First-principles data

When unstrained K2Te (Fm-3m) is measured, the volume is 45.15 Å³/atom (diffraction). Within DFT-PBEsol, antifluorite K₂Te (ε_biax = -2% in the (001) plane) is found to have a volume of 42.9 Å³ per atom.

In the lab, BP (F-43m) shows a smallest direct gap of 4.25 eV (film, photo- and electroreflectance). cubic BP (ε_biax = -3% in the (001) plane) was studied in GW (G0W0 from PBE), where its computed smallest direct gap equals 4.168 eV.

palladium arsenide (PdAs₂) (Pa-3) was studied in HSE03, where its computed band gap equals 0.00 eV.

When Al3Ni2 (P-3m1) at ambient pressure is measured, a = 4.036, c = 4.9 Å. When Al3Ni2 (hexagonal, P-3m1) at ambient pressure is measured, the density is 4.76 g/cm³. Within DFT-PBEsol, δ-Al₃Ni₂ (at 4 GPa) is found to have a lattice constant a of 3.962 Å, a lattice constant c of 4.832 Å, a density of 5.015 g/cm³, a mean distance to the nearest neighbour of 2.400 Å, a shortest distance from Ni to its first shell of neighbours of 2.393 Å and a longest distance from Ni to its first shell of neighbours of 2.687 Å.

Within rev-vdW-DF2, Heusler ScPd₂Al (Fm-3m) is found to have a density of states within about 0.2 eV of the Fermi level of 0.485 states/eV per atom and a mean Fermi velocity of 6.318 10⁵ m/s.

Br1 F3 K4 (Pm-3m) was studied in DFT (LDA), where its mean electron effective mass equals 0.49 electron masses.

As1 Ga1 In1 P3 (P3m1) was studied in GFN1-xTB (tight binding), where its lowest optical phonon at the zone centre (negative if imaginary) equals 54.12 cm⁻¹.

Experiment gives MgAgSb (I-4c2) a volume of 22.27 Å³/atom (diffraction). Within DFT-PBEsol, MgAgSb (F-43m) is found to have a volume of 22.6 Å³ per atom.

zhangpeishanite (BaFCl) was studied in DFT-PBEsol, where its mean electron effective mass equals 0.55 electron masses.

osmium telluride (OsTe₂) (Pa-3) was studied in revPBE, where its computed band gap equals 0.00 eV.

Within DFT-PBEsol, B2 N1 P1 (P3m1) (uniaxial strain ε = +2.4% along [1-100]) is found to have a lattice constant a of 2.924 Å, a lattice constant c of 4.845 Å, a density of 3.128 g/cm³, a mean distance to the nearest neighbour of 1.687 Å, a shortest distance from P to its first shell of neighbours of 1.851 Å and a longest distance from P to its first shell of neighbours of 1.971 Å.

the Ni-Ga compound NiGa₂ (P-3m1) was studied in DFT-r2SCAN, where its formation energy equals -0.11 eV per atom.

Within DFT-r2SCAN, AlB2-type ScB2 (P6/mmm) (-1.6% biaxial strain in the (10-10) plane) is found to have a density of states within about 0.2 eV of the Fermi level of 0.272 states/eV per atom, a mean Fermi velocity of 6.388 10⁵ m/s, a Drude plasma energy (mean over directions) of 5.618 eV, a resistivity times mean free path, ρλ (mean over directions) of 10.61 10⁻¹⁶ Ω m², an energy relative to the unstrained cell of 8.501 meV/atom and a mean in-plane stress, positive in tension of -8.721 GPa.

Within DFT-PBEsol, strontium lead selenide (SrPb₃Se₄) (Pm-3m) (remark: doubtful) is found to have an energy of mixing from SrSe and PbSe in the Fm-3m structure of -0.481 meV/atom.

Within DFT (LDA), hafnium tungsten silicide (HfWSi) (P3m1) is found to have a density of states within about 0.2 eV of the Fermi level of 0.477 states/eV per atom, a mean Fermi velocity of 3.635 10⁵ m/s, a Drude plasma energy (mean over directions) of 3.600 eV, a Drude plasma energy (in the basal plane) of 3.853 eV, a Drude plasma energy (along c) of 3.032 eV and a resistivity times mean free path, ρλ (mean over directions) of 18.04 10⁻¹⁶ Ω m².

Within DFT-r2SCAN, vanadium zirconium nitride (VZr₂N₃) (I4/mmm) (remark: not the ground state) is found to have a density of states within about 0.2 eV of the Fermi level of 0.372 states/eV per atom, a spin polarisation near the Fermi level of 41.47 % and a largest spin moment on one atom of 2.026 μB.

Within AM05, the W-Mo compound W₅Mo₃ (R32) is found to have a volume of 15.8 Å³ per atom.

Ga3 P2 Sb1 (I-4m2) was studied in WC, where its mean electron effective mass equals 0.07 electron masses.

lanthanum aluminum germanide (LaAlGe) (P4/nmm) was studied in DFT-r2SCAN, where its density equals 5.734 g/cm³, its mean distance to the nearest neighbour equals 2.846 Å, its lattice constant a equals 4.299 Å, its lattice constant c equals 7.475 Å and its mean distance from the La site to its 13 nearest neighbours equals 3.450 Å.

As3 Ga4 Sb1 (I-42m) was studied in GFN1-xTB (tight binding), where its volume equals 25.3 Å³ per atom.

the La-Pb compound LaPb₃ (Pm-3m) (at 4 GPa) was studied in PET-OMAD-S (machine-learned potential), where its longitudinal speed of sound in a polycrystal equals 2.628 km/s, its transverse speed of sound in a polycrystal equals 0.984 km/s and its elastic Debye temperature equals 110.3 K.

Within DFT (LDA), Al1 B1 P2 (R3m) is found to have a computed smallest direct gap of 1.606 eV.

Experiment gives unstrained BAs (zinc blende, F-43m) a smallest direct gap of 4.12 eV (300 K, spectroscopic ellipsometry). cubic BAs (F-43m) (-1.2% biaxial strain in the (111) plane) was studied in DFT-PBE, where its computed smallest direct gap equals 3.116 eV.

w-BN (at 2.5 GPa) was studied in DFT-PBEsol, where its mean electron effective mass equals 0.41 electron masses.

Within DFT-r2SCAN, CaCu5-type LaCu₅ is found to have a density of states within about 0.2 eV of the Fermi level of 0.643 states/eV per atom.

scandium indium nitride (ScInN₂) (I-42d) was studied in DFT (LDA), where its hole mass (harmonic mean over directions) equals 1.608 m_e.

scandium yttrium aluminum nitride (ScYAl₂N₄) (R3m) was studied in PET-OMat-S (machine-learned potential), where its lowest optical phonon at the zone centre (negative if imaginary) equals 126.2 cm⁻¹, its mean lattice thermal conductivity at 300 K equals 5.381 W/(m K), its lattice thermal conductivity across the c axis at 300 K equals 5.945 W/(m K) and its mean lattice thermal conductivity at 300 K with a single isotope of each element equals 5.382 W/(m K).

Al1 B1 N2 (P-4m2) was studied in PET-OMAD-S (machine-learned potential), where its volume equals 8.1 Å³ per atom.

γ-TiAl (P4/mmm) (at 20 GPa) was studied in vdW-DF-cx, where its resistivity times mean free path, ρλ (in the basal plane) equals 7.165 10⁻¹⁶ Ω m² and its resistivity times mean free path, ρλ (along c) equals 9.261 10⁻¹⁶ Ω m².

Within DFT-PBEsol, the Ag-Cu-Sn compound AgCuSn₂ (Pmm2) (in the AgCuAl₂ lattice) is found to have a density of states within about 0.2 eV of the Fermi level of 0.335 states/eV per atom, a Drude plasma energy (mean over directions) of 9.978 eV and a resistivity times mean free path, ρλ (mean over directions) of 6.797 10⁻¹⁶ Ω m².

magnesium mercury sulfide (MgHgS₂) (P-4m2) was studied in PET-OMAD-S (machine-learned potential), where its elastic constant C44 equals 23.80 GPa, its Poisson's ratio (Hill average) equals 0.372, its longitudinal speed of sound in a polycrystal equals 3.942 km/s, its transverse speed of sound in a polycrystal equals 1.781 km/s and its elastic Debye temperature equals 207.8 K.

CaCN2 (R-3m) (at 6 GPa) was studied in DFT-PBE, where its hole mass (harmonic mean over directions) equals 0.805 m_e.